Computed values

Mg6SiGe2 [Immm, #71], (100) slab, 9.1 Å thick layer
functional: GGA-PBE
theoretical E_gap: 0.35 eV

TiAl2 [Cmmm, #65], (010) slab, 12.2 Å thick layer
functional: WC
theoretical E_gap: 0.00 eV

LuThAl6 [P-6m2]
functional: r²SCAN
theoretical E_gap: 0.00 eV

TiBrCl [P4/nmm, #129], (100) slab, 11.5 Å thick layer
functional: GGA-PBE
theoretical E_gap: 0.54 eV

AlPO4 [P21]
functional: PBE0@PBE
theoretical E_gap: 8.05 eV
measured: AlPO4 (phase not stated): optical gap = 8.1 eV

TiSe, slab cut parallel to the (100) plane, thickness ~10 Å, B replacing the outermost Se atoms
functional: GGA-PBE
theoretical E_gap: 0.00 eV

MgZnSe2 [P3m1, #156], (11-20) slab, 8.2 Å thick layer
functional: PBE0@PBE
theoretical E_gap: 4.11 eV

ScCoSi [Pnma], (010) surface, 3.9 Å film
functional: LDA
theoretical E_gap: 0.00 eV

ZrTiP2Cl2 [Pm], sheet, 3 layers
functional: rVV10
theoretical E_gap: 0.94 eV

GeSi2N4 [P21/m, #11], (010) slab, 6.0 Å thick layer
functional: HSE06@PBE
theoretical E_gap: 2.80 eV

C11b WSi2, (001) slab, 11.7 Å thick layer
functional: optB88-vdW
theoretical E_gap: 0.00 eV
measured: WSi2 (hexagonal, P6222): band gap = 0.4 eV (film, resistivity vs temperature)

BiSbSe2Te, two-dimensional structure
functional: HSE06
theoretical E_gap: 1.29 eV

ScIn2Al2GaN6 [Cm, #8]
functional: SCAN
theoretical E_gap: 1.77 eV

ScHfCu2 [P4/mmm], (110) surface, 6.8 Å film
functional: r²SCAN
theoretical E_gap: 0.00 eV

zircon-type HfSiO4, (110) slab, 4.7 Å thick layer
functional: PBE0@PBE
theoretical E_gap: 6.45 eV
measured: bulk HfSiO4 (amorphous): band gap = 6.0 eV

zincblende GaAs, (110) slab, 8.0 Å thick layer
functional: HSE06@PBE
theoretical E_gap: 1.65 eV
measured: bulk GaAs (zincblende, F-43m): band gap = 1.42 eV (300 K, spectroscopic ellipsometry)